Within PET-OMat-S (machine-learned potential), monoclinic TiHfW2Si2Ge6 (C2, no. 5) is found to have a volume of 16 Å³ per atom.

rhombohedral Zn4Cu2Mg (R-3m, no. 166) was studied in r²SCAN+rVV10, where its volume equals 14 Å³ per atom.

tetragonal GdKTe4 (P4/nbm, no. 125) was studied in DFT-r2SCAN, where its volume equals 35 Å³ per atom. In experiments on it, the volume is 33.85 Å³/atom (diffraction).

Within r²SCAN+rVV10, monoclinic PdNi3ZrHf2As4 (Cm, no. 8) is found to have a volume of 18 Å³ per atom.

Within HSE03, orthorhombic La2PTe (Pmmn, no. 59) is found to have a volume of 31 Å³ per atom.

cubic K2GeF6 was studied in DFT-PBEsol, where its volume equals 15 Å³ per atom. As measured, K2GeF6 (P-3m1) has a volume of 14.13 Å³/atom (diffraction).

Co2PtCu2 (Immm) was studied in EAM (force field), where its volume equals 12 Å³ per atom.

Within MACE-MPA-0 (machine-learned potential), tetragonal Si7C (I-42m, no. 121) is found to have a volume of 17 Å³ per atom.

orthorhombic RuIr3O8 (Immm, no. 71) was studied in vdW-DF3-opt2, where its volume equals 11 Å³ per atom.

orthorhombic CdPb4Te5 (Immm, no. 71) was studied in DFT-r2SCAN, where its volume equals 34 Å³ per atom.

Within DFT-PBEsol, B2 RuHf is found to have a volume of 16 Å³ per atom. Experiment gives RuHf (Pm-3m) a volume of 16.77 Å³/atom (diffraction).

RuInO4 (P2/c) was studied in DFT-HSE06 (remark: not the ground state), where its volume equals 12 Å³ per atom.

Within DFT-r2SCAN, orthorhombic Zn3S2Se (Cmc21, no. 36) is found to have a volume of 21 Å³ per atom.

Within DFT-PBEsol, orthorhombic Ag3SiTe4 (Pmn21, no. 31) is found to have a volume of 29 Å³ per atom.

Si3C2Ge (Pmn21) was studied in PET-OMat-S (machine-learned potential), where its volume equals 13 Å³ per atom.

Within DFT-PBEsol, CsAlSe2 (Ama2) is found to have a volume of 37 Å³ per atom.

orthorhombic AlHf3C (Cmcm, no. 63) was studied in DFT-PBEsol, where its volume equals 17 Å³ per atom.

Within GFN1-xTB (tight binding), tetragonal Ag2BeCl4 (I-42m, no. 121) is found to have a volume of 27 Å³ per atom.

Within DFT-r2SCAN, TaNb4Si3 (I4/mcm) is found to have a volume of 16 Å³ per atom.

Within PET-OMat-S (machine-learned potential), MnAl (Pm-3m) is found to have a volume of 13 Å³ per atom.

Within DFT-PBEsol, tetragonal Ni2RuW (P4/mmm, no. 123) is found to have a volume of 12 Å³ per atom.

Zr3Ti5Au2Ag2 (Imm2) was studied in DFT-r2SCAN, where its volume equals 19 Å³ per atom.

hexagonal Ni3Nb (P63/mmc, no. 194) was studied in DFT-PBEsol, where its volume equals 12 Å³ per atom. In experiments on Ni3Nb (Pmmn), the volume is 12.32 Å³/atom (diffraction).

Within SevenNet-l3i5+D3(BJ) (machine-learned potential), rhombohedral Sn2Sr3GeF18 (R32, no. 155) is found to have a volume of 17 Å³ per atom.

monoclinic InFe2Y2 (P2/m, no. 10) was studied in PET-OMat-S (machine-learned potential), where its volume equals 21 Å³ per atom.

monoclinic HgZn2MgSe2Te2 (Pm, no. 6) was studied in DFT-r2SCAN, where its volume equals 28 Å³ per atom.

Within PET-OMAD-S (machine-learned potential), orthorhombic Zr2HfSc (Pnma, no. 62) is found to have a volume of 22 Å³ per atom.

monoclinic Sc3Y3AsS5 (Cm, no. 8) was studied in PET-MAD-S 1.6 (machine-learned potential), where its volume equals 20 Å³ per atom.

Within DFT (LDA), LT-PtTiGe is found to have a volume of 17 Å³ per atom.

TiVNi2SiGe3 (C2/m) was studied in DFT-r2SCAN, where its volume equals 13 Å³ per atom.

Within MACE-MPA-0 (machine-learned potential), tetragonal Co2CaSiP (I4mm, no. 107) is found to have a volume of 15 Å³ per atom.

orthorhombic Ag2SiSeTe2 (Cmc21, no. 36) was studied in DFT-r2SCAN, where its volume equals 28 Å³ per atom.